| formula | symmetry | case | method | volume [Å³/atom] | measured |
|---|---|---|---|---|---|
| CdGa2SnO6 | P-3m1 | +1% biaxial strain in the (0001) plane | CHGNet 0.3.0+D3(BJ) (machine-learned potential) | 12 | - |
| trigonal HgO | P3221, trigonal | +1.5% uniaxial strain along [1-100] | r2SCAN+D3(BJ)-ATM | 17 | unstrained HgO (Imm2): volume 16.13 Å³/atom (diffraction) |
| Na2SnPbI6 | P4/mmm | at 6 GPa | PBEsol | 38 | - |
| wurtzite ZnS | - | - | RPBE+D3 | 20 | volume 19.81 Å³/atom (diffraction) |